Calculated properties

Q: What does HSE06 give for Be<sub>2</sub>Cd<sub>2</sub>ZnTe<sub>5</sub> [R3m, No. 160]?
A: The mass density is 5.481 g/cc, the mean NN distance is 2.567 Å, the length of lattice vector a is 4.302 Å, the cell length c is 53.66 Å and the average distance from the Be site to its 4 nearest neighbors is 2.544 Å.

Measurements on unstrained Ge (4-layer polytype, P63/mmc) find a highest zone-centre phonon of 299 cm⁻¹ (powder, Raman).
Q: What does PBEsol give for hexagonal-diamond Ge [P6<sub>3</sub>/mmc, No. 194] (-2% uniaxial strain along [1-100]) (remark: without LO-TO splitting)?
A: The maximum zone-center phonon frequency (no LO-TO splitting) is 293 1/cm.